Computed values

layered hexagonal ZnO, held flat, coherent with the wurtzite (0001) plane under +3% biaxial strain / r²SCAN (remark: not checked against measurements) / lattice parameter a: 3.333 Å / c lattice parameter: 4.643 Å
Mg/Hf co-doped zinc-blende AlN (12.5% Mg and 12.5% Hf, as fractions of cation sites), stress-free, Al36Mg6Hf6N48 SQS supercell, one configuration / r²SCAN (remark: not checked against measurements) / lattice parameter a: 4.482 Å
ZB AlN containing 41.7% yttrium (cation basis), stress-free, Al28Y20N48 SQS supercell, one configuration / r²SCAN+rVV10 (remark: not checked against measurements) / lattice parameter a: 4.716 Å
wurtzite Al0.83Sc0.17N with Lu on 8.33% of the cation sites, stress-free, one quasi-random Al36Sc8Lu4N48 cell / GGA-PBEsol (remark: not checked against measurements) / lattice parameter a: 3.242 Å / c lattice parameter: 5.014 Å
MgO:Be (rock salt, 4 Be_Mg in 16 f.u.), lowest arrangement found, stress-free, space group Pmn21, pseudocubic axes a ≤ b ≤ c / LDA (remark: not checked against measurements) / lattice parameter a: 4.138 Å / cell parameter along the b axis: 4.138 Å / unit cell parameter c: 4.138 Å / V_f.u.: 17.71 Å^3 / largest cell-angle deviation Δθ_max from 90°: 0.5 degrees
La-substituted wurtzite Al0.75Sc0.25N (2.08% cation-site substitution), stress-free, Al35Sc12LaN48 SQS supercell, one configuration / r²SCAN+rVV10 (remark: not checked against measurements) / lattice parameter a: 3.234 Å / c lattice parameter: 5.033 Å
Gd-substituted wurtzite AlN (33.3% cation-site substitution), (0001)-oriented film at -3% biaxial strain, single Al32Gd16N48 special quasirandom structure / LDA (remark: not checked against measurements) / lattice parameter a: 3.227 Å / c lattice parameter: 5.340 Å
In-substituted wurtzite GaN (16.7% cation-site substitution), (0001)-oriented film at +3% biaxial strain, single Ga40In8N48 special quasirandom structure / LDA (remark: not checked against measurements) / lattice parameter a: 3.307 Å / c lattice parameter: 5.140 Å
Re3N [P-6m2] / RPBE / lattice parameter a: 2.8394 Å / unit-cell parameter c: 7.1925 Å [observed: a = 2.811, c = 7.154 Å]
polar orthorhombic (Pca21) HfO2 with Sr on 6.25% of the cation sites and compensating vacancies on 3.12% of the O sites, with the dopants filling adjacent cation planes in turn, normal to the polar phase's c axis, stress-free, Hf30Sr2O62 cell / r²SCAN (remark: not checked against measurements) / lattice parameter a: 5.256 Å / unit-cell edge b: 5.052 Å / c lattice parameter: 5.110 Å
periodic (001) heterostructure of rutile-structured TiO2 and HfO2, 2/2 cation-plane stacking, stress-free, P-421m symmetry, parent rutile axes (a ≤ b) / LDA (remark: not checked against measurements; functionals give different space groups) / lattice parameter a: 4.674 Å / cell parameter along the b axis: 4.674 Å / unit cell parameter c: 3.060 Å / V_f.u.: 33.42 Å^3
ZB ZnO containing 16.7% beryllium (cation basis), stress-free, Zn40Be8O48 SQS supercell, one configuration / GGA-PBEsol (remark: not checked against measurements) / lattice parameter a: 4.416 Å